Rb2TlSbO4 (Imm2), on the lattice of Rb2TlPO4 by r2SCAN+D3(BJ)-ATM => static dielectric constant 10
CaF2-type nickel disilicide, +2.4% biaxial strain in the (111) plane by GFN1-xTB (tight binding) => volume 15 Å³/atom; vs observed: unstrained NiSi2 (Fm-3m): volume 13.17 Å³/atom (diffraction)